{"compound": "hexagonal La2O3", "space_group": "#164", "method": "GGA-PBEsol", "remark": "without LO-TO splitting", "highest zone-center phonon frequency [cm⁻¹]": 438, "observed": "highest zone-centre phonon = 408 cm⁻¹ (single crystal, Raman spectroscopy)"}
{"compound": "AgInSSe", "space_group": "Cc", "method": "LDA", "volume [Å³ per atom]": 25.1}
{"compound": "NaRb2TlF6", "space_group": "#148", "system": "-2.25% biaxial strain in the (0001) plane, other dimensions held", "method": "optB88-vdW", "calculated smallest direct gap [eV]": 3.859}
{"compound": "ScAg3As2O8", "space_group": "#12", "system": "at 4 GPa", "method": "r²SCAN", "lowest optical phonon at the zone centre (negative if imaginary) [cm⁻¹]": -43.25}
{"compound": "Th3P4-type Zr3N4", "system": "-2% biaxial strain in the (001) plane", "method": "GGA-PBEsol", "lowest optical phonon at the zone centre (negative if imaginary) [cm⁻¹]": 150.5}
{"compound": "LuLi2GaS4", "space_group": "I-4", "method": "GGA-PBEsol", "remark": "without LO-TO splitting", "highest zone-center phonon frequency [cm⁻¹]": 365}
{"compound": "NbIr2Cu", "space_group": "#123", "method": "SevenNet-0 (machine-learned potential)", "formation energy [eV per atom]": -0.34}
{"compound": "NaInSe2", "space_group": "#164", "system": "-3% biaxial strain in the (0001) plane", "method": "r²SCAN", "lowest optical phonon at the zone centre (negative if imaginary) [cm⁻¹]": 110.0, "mean electronic relative permittivity": 6.492, "long-wavelength refractive index (mean over directions)": 2.548}
{"compound": "Ag2AlIn", "space_group": "R3m", "method": "r²SCAN", "resistivity at 300 K [μΩ cm]": 8.2}
{"compound": "orthorhombic MgSiN2", "method": "GGA-PBEsol", "remark": "without LO-TO splitting", "highest zone-center phonon frequency [cm⁻¹]": 946, "observed": "highest zone-centre phonon = 1026 cm⁻¹ (wurtzite-derived orthorhombic, powder, Raman)"}
{"compound": "Ge3Te4", "space_group": "#166", "method": "r2SCAN+rVV10", "remark": "doubtful", "density of states within about 0.2 eV of the Fermi level [states/eV per atom]": 0.481}
{"compound": "WAlO4", "space_group": "#12", "system": "+4.5% shear strain between [100] and [010]", "method": "HSE", "remark": "without LO-TO splitting", "highest zone-center phonon frequency [cm⁻¹]": 910}
{"compound": "wurtzite InAs", "space_group": "P63mc", "system": "+0.8% uniaxial strain along [0001]", "method": "GGA-PBEsol", "calculated band gap [eV]": 0.00, "observed": "InAs (wurtzite, P63mc): band gap = 0.44 eV (nanostructure, 300 K, polarized photocurrent spectroscopy)"}
{"compound": "Y2Pd2CdHgGe4", "space_group": "#21", "method": "r²SCAN", "density [g/cm³]": 8.431, "mean distance to the nearest neighbour [Å]": 2.649, "lattice constant a [Å]": 5.940, "lattice constant b [Å]": 11.14, "lattice constant c [Å]": 5.919, "mean distance from Cd to its 8 nearest neighbours [Å]": 2.791}
{"compound": "CdN6", "space_group": "#5", "system": "-2.4% uniaxial strain along [100]", "method": "r²SCAN", "lattice constant a [Å]": 13.61, "lattice constant b [Å]": 5.423, "lattice constant c [Å]": 5.438, "density [g/cm³]": 3.314, "mean distance to the nearest neighbour [Å]": 1.313, "shortest distance from N to its first shell of neighbours [Å]": 1.143, "observed": "unstrained CdN6 (phase not stated): density = 3.24 g/cm³ (orthorhombic)"}
{"compound": "SrMg2H6", "space_group": "P4/mmm", "system": "at 16 GPa", "method": "HSE", "remark": "without LO-TO splitting", "highest zone-center phonon frequency [cm⁻¹]": 2360}